{"compound": "iron oxide Fe2O3", "space_group": "P4122, No. 91", "method": "r2SCAN+U", "mean atomic volume [Å^3/atom]": 11, "expt.": "Fe2O3 (R-3c): volume = 10.06 Å³/atom (diffraction)"}